Calculated properties

Formula	Space group	Method	Volume [Å³ per atom]	experiment
rhombohedral Er1 H6 Ir1	No. 166	DFT-r2SCAN	8.1	-
monoclinic As1 Bi1 O3	No. 14	r²SCAN+D4	16.2	-
Sr4Ta3VO12	I41/a	DFT-r2SCAN	12.8	-
NaCuAl2Te4	C2	r²SCAN+rVV10	29.9	-
orthorhombic Ca6 Mg1 Pd2	No. 71	DFT-r2SCAN	30.6	-
monoclinic Hg1 O2 Pt1	No. 12	r²SCAN+rVV10	14.6	-
monoclinic Ga1 Se2	No. 14	r²SCAN+rVV10	25.3	-
Al2Ti2SnSi2O13	P312	DFT-r2SCAN	11.2	-
orthorhombic Al6 Ca2 Cu3 Zn8	No. 63	DFT-r2SCAN	15.7	-
orthorhombic B3 Be1 Cs1 O6	No. 33	DFT-r2SCAN	12.7	-
tetragonal As1 Mg1 Na1	No. 129	r²SCAN+rVV10	22.6	volume = 23.26 Å³/atom (diffraction)
tetragonal Ru3 Sc1 Y4	No. 123	DFT-r2SCAN	22.1	-
Ba3Pt	P-3m1	r²SCAN+rVV10	49.4	-
triclinic Cs5 Ni1 O6	No. 2	r²SCAN+U	24.9	-
trigonal Pt3 Se2 Te1	No. 164	rev-vdW-DF2	20.9	-
LuBiCl6	C2	DFT-PBEsol	32.5	-